Calculated properties

## Ge6Se5Te [C2/m], at 2 GPa
BEEF-vdW results
V/N: 23.7 Å3/atom

## PtTi7 [Fm-3m]
GFN1-xTB (tight binding) results
V/N: 17.7 Å3/atom

## Fe2CoNiB4 [Cm]
DFT-r2SCAN results
remark: doubtful
V/N: 7.8 Å3/atom

## ScAgHfSe4 [Imma]
DFT-PBEsol results
V/N: 24.2 Å3/atom

## InS (indium monosulfide) [Pnnm], +0.5% uniaxial deformation along [001]
DFT-PBEsol results
remark: doubtful: it relaxed to a cell whose proportions differ from the given one's by over 8%
V/N: 22.9 Å3/atom
measured: unstrained InS (Pnnm): volume = 23.29 Å³/atom (diffraction)

## CaBePH [P3m1]
DFT-HSE06 results
V/N: 13.5 Å3/atom

## FePd2Ni [I4/mmm]
BLYP results
V/N: 14.3 Å3/atom

## BaIrIn2 [Cmcm], 3 GPa
MACE-MPA-0 (machine-learned potential) results
V/N: 25.4 Å3/atom
measured: BaIrIn2 (Cmcm) at ambient pressure: volume = 25.71 Å³/atom (diffraction)

## ordered Ba0.5Sr0.5Te [P4/mmm]
DFT (LDA) results
V/N: 38.0 Å3/atom

## MoP (molybdenum phosphide) [P63/mmc]
DFT-r2SCAN results
V/N: 14.4 Å3/atom
measured: MoP (P-6m2): volume = 14.35 Å³/atom (diffraction)

## MoSi3C4 [Fmm2], Amm2-ordered
GFN1-xTB (tight binding) results
V/N: 12.1 Å3/atom

## Zr2WRu3Si3 [Amm2]
MACE-MPA-0 (machine-learned potential) results
V/N: 15.3 Å3/atom

## Sr4WSnO8 [P4/mmm], +4.5% uniaxial deformation along [100]
DFT-PBEsol results
V/N: 14.7 Å3/atom

## Ca2NiAu3Ga4 [P-4m2]
DFT-HSE06 results
V/N: 19.6 Å3/atom

## Sr2Pt3AuGa4 [P-4m2]
DFT-PBEsol results
V/N: 19.8 Å3/atom

## Ba4Sr6PdAu [Pmmm]
DFT-PBEsol results
V/N: 48.5 Å3/atom

## C6H2Br2N2O [P212121], 1 GPa
r²SCAN+D3(BJ)-ATM results
V/N: 13.2 Å3/atom
measured: C6H2Br2N2O (P212121) at ambient pressure: volume = 13.87 Å³/atom (200 K, diffraction)

## TiV2W [Immm]
DFT-PBEsol results
V/N: 14.4 Å3/atom

## FeTa2TeS5 [Cm]
rVV10 results
V/N: 21.0 Å3/atom

## Ba2Pb2Sb2O [I4/mmm]
DFT-r2SCAN results
V/N: 32.3 Å3/atom

## ε-iron
SevenNet-0 (machine-learned potential) results
V/N: 10.3 Å3/atom
measured: Fe (Im-3m): volume = 11.64 Å³/atom (10 K, diffraction)

## FeCo2Ni2Pt [Amm2], Amm2-type order, 57% pairs of dissimilar atoms
EAM (force field) results
V/N: 11.5 Å3/atom

## SrCa5Pt3Li3 [Cm], 1 GPa
DFT-r2SCAN results
V/N: 27.3 Å3/atom

## 3C-silver
DFT-HSE06 results
V/N: 17.7 Å3/atom
measured: volume = 17.05 Å³/atom (293 K, diffraction)